| crystal | space group | system | expt. | theory | remark | result |
|---|---|---|---|---|---|---|
| Zr₂PdSi₂ | No. 71 | - | - | HSE | - | density of states within about 0.2 eV of the Fermi energy 0.441 states/eV per atom |
| GaAsS4 | I-4 | at 4.5 GPa | - | vdW-DF3-opt2 | - | atomic volume 20.2 Å3/atom |
| In4AlN5 | R3m | - | - | AM05 | - | atomic volume 14.5 Å3/atom |
| Ga₂AlNP₂ | No. 44 | -1% equibiaxial strain in (001) | - | PET-OMAD-S+D3(BJ) (machine-learned potential) | - | strain energy 1.564 meV per atom; mean biaxial stress (tension positive) -1.523 GPa |
| MgNi2Al | P63/mmc | - | - | HSE | - | density of states within about 0.2 eV of the Fermi energy 0.340 states/eV per atom |
| Ga₃VO₇ | No. 160 | +2% equibiaxial strain in (112̄0) | - | HSE06+BSE | - | electron–hole binding energy of the lowest direct excitonic state 1.618 eV; lowest bright exciton energy 3.752 eV; index of refraction n at a wavelength of 589 nm accounting for electron-hole attraction 2.062 |
| Mg₂RuH₆ | No. 225 | - | - | GGA-PBEsol | - | ν_VRH 0.218; aggregate compressional wave velocity V_P 6.561 km/s; speed of sound (shear waves, polycrystal) 3.939 km/s; Debye temperature from elastic constants 652.1 K |
| YHfIr₂Al | No. 119 | - | - | r²SCAN | - | atomic volume 19.7 Å3/atom |
| TiO2 | Pna21 | +2% uniaxial strain along [010] | unstrained TiO2 (I41/amd): optical gap 3.2 eV (the edge, not the first allowed direct transition, at room temperature, by optical absorption) | HSE | - | theoretical E_g 4.93 eV |
| Na₂CuAsS₄ | No. 121 | - | - | GGA-PBEsol | without LO-TO splitting | highest-frequency Γ mode without LO–TO splitting 373 cm⁻¹ |
| CuAl₄Si | No. 166 | - | - | DFT-LDA | - | theoretical E_g 0.00 eV |
| Cs₂Cu₂Cl₂IBr | No. 38 | [001] axis strained uniaxially by +1.5% | - | optPBE-vdW | - | atomic volume 32.9 Å3/atom |